D022 VNi3 / r2SCAN0 / μ_spin(V) 1.22 μ_B / μ_spin(Ni) 0.66 μ_B
half-Heusler MnPtSn / rev-vdW-DF2 / total magnetic moment per atom 1.20 μ_B/atom [experimental value: saturation moment per atom 1.17 μB (C1b)]
Heusler Rh2CuSn (Fm-3m) / r2SCAN+rVV10 / mean atomic volume 14.4 Å³/atom [experimental value: volume 14.51 Å³/atom (diffraction)]
PbBrF (No. 129) / r2SCAN0 / calculated E_g (direct) 4.47 eV
B2 TmCd / GGA-PBEsol / mean atomic volume 23.9 Å³/atom [experimental value: volume 24.21 Å³/atom (diffraction)]
NaCl-type SrO / HSE / a-axis length 5.154 angstrom [experimental value: a = 5.13 Å (NaCl type (B1))]
PbTaSe2 (P-6m2) / BLYP / longitudinal sound speed 3.06 km/s / transverse sound velocity v_t 1.65 km/s / Debye temperature (Θ_D) 176 K [experimental value: Debye temperature 144 K (single crystal, calorimetric, low-temperature heat capacity)]
EuGa2Se4 (No. 70) / r2SCAN+D4 / a-axis length 12.768 angstrom / lattice parameter b 21.257 angstrom / c 21.477 angstrom [experimental value: a = 12.736, b = 21.336, c = 21.579 Å (diffraction, on the paper's own axes)]
monoclinic Al2Mo3O12 / HSEsol / calculated band gap E_g 5.47 eV
zinc-blende InP / B3LYP / elastic tensor component C33 91.8 GPa / elastic tensor component C44 46.1 GPa / elastic tensor component C66 46.1 GPa [experimental value: C44 46 GPa]
ZnCo2O4 (Fd-3m) / r²SCAN / atomization energy per atom 4.65 eV/atom
α-alane (AlH3) / LAK / mean atomic volume 8.7 Å³/atom [experimental value: AlH3 (Pnnm): volume 9.52 Å³/atom (293 K, diffraction)]
TiFe (Pm-3m) / r²SCAN / enthalpy of formation -0.23 eV/atom [experimental value: formation enthalpy -45 kJ/mol (298 K, solution calorimetry in liquid Al)]
wolframite NiWO4, on the r2SCAN+U structure / PBEsol with its own U and V / μ_spin(Ni) 1.72 μ_B [experimental value: ordered moment 2.25 μB (single crystal, for Ni, single-crystal neutron diffraction)]
rock-salt KBr (No. 225) / BLYP (remark: of the electrons alone, at long wavelengths) / real part of the refractive index 1.56 / optical anisotropy Δn 0.000 [experimental value: refractive index 1.537 (extrapolated to infinite wavelength)]
Pr3Ga3Ge2O10S3 (No. 190) / BEEF-vdW / enthalpy of formation -2.13 eV/atom
C14 YOs2 (P63/mmc) / BEEF-vdW / a-axis length 5.324 angstrom / c 8.903 angstrom [experimental value: a = 5.307, c = 8.786 Å (MgZn2 type (C14))]
Cu2CoSnS4 (I-42m) / MS2 (remark: in its own antiferromagnetic order) / total magnetic moment per atom 0.00 μ_B/atom
Cr2N (No. 162) / GGA-PBEsol / mean atomic volume 9.3 Å³/atom [experimental value: volume 9.97 Å³/atom (diffraction)]
alpha-MoO3 (Pnma) / r2SCAN+D3 (remark: D3 may have made this false; the highest of several in any direction) / zone-centre longitudinal optic mode frequency 1063 1/cm
BaV2O6·H2O (P212121) / r2SCAN+D3, Reuss's bound, as under hydrostatic pressure / bulk modulus 32 GPa
SrFe2As2 (No. 139) / r2SCANh (remark: without LO-TO splitting) / highest-frequency Γ mode without LO–TO splitting 253 1/cm [experimental value: highest zone-centre phonon 264 cm⁻¹ (tetragonal ThCr2Si2 type, 300 K, polarized Raman scattering)]
BaHgS2 (No. 26) / revPBE+D3 / a-axis length 4.188 angstrom / lattice parameter b 14.342 angstrom / c 7.309 angstrom [experimental value: a = 4.217, b = 14.409, c = 7.335 Å (296 K, diffraction, on the paper's own axes)]
B4C (No. 8) / B3LYP (remark: in the model cell's axes, which needn't be the real crystal's) / elastic tensor component C11 528 GPa / elastic tensor component C12 87.7 GPa / elastic tensor component C13 87.3 GPa / elastic tensor component C33 572 GPa / elastic tensor component C44 225 GPa / elastic tensor component C66 201 GPa
ZnMoO4 (P-1) / PBE0 / mean atomic volume 14.6 Å³/atom [experimental value: volume 14.27 Å³/atom (diffraction)]
AgPd(IO3)3 (P-1) / r2SCAN, corrected for spin-orbit coupling / enthalpy of formation -0.29 eV/atom
BiCuOSe (P4/nmm) / PBE0 / isotropic shear modulus 37.3 GPa / Young's modulus of a randomly oriented polycrystal 98.0 GPa / isotropic transverse contraction ratio 0.313 / elastic tensor component C11 159 GPa / elastic tensor component C12 68.1 GPa / elastic tensor component C13 60.2 GPa [experimental value: Young's modulus 78.8 GPa (powder, 300 K), Poisson's ratio 0.25]
GdVO4 (I41/amd) / rev-vdW-DF2 / enthalpy of formation -3.17 eV/atom
cubic RbBH4 (No. 216) / GGA-PBE / bulk modulus 12 GPa [experimental value: RbBH4 (Fm-3m): bulk modulus 14.5 GPa]
clathrate-I Ba4Au3Ge20 / HSE06+D3 / a-axis length 10.680 angstrom [experimental value: a = 10.799 Å (diffraction)]
BaFe12O19 (No. 194) / r²SCAN / enthalpy of formation -1.79 eV/atom
cubic Y2O3 (No. 206) / GGA-PBEsol / longitudinal sound speed 6.77 km/s / transverse sound velocity v_t 3.55 km/s / Debye temperature (Θ_D) 482 K [experimental value: longitudinal speed of sound 6.931 km/s (polycrystal, 99.7% dense, ultrasonic), transverse speed of sound 3.67 km/s (polycrystal, 99.99% dense, ultrasonic pulse-echo), Debye temperature 465 K (cubic, single crystal)]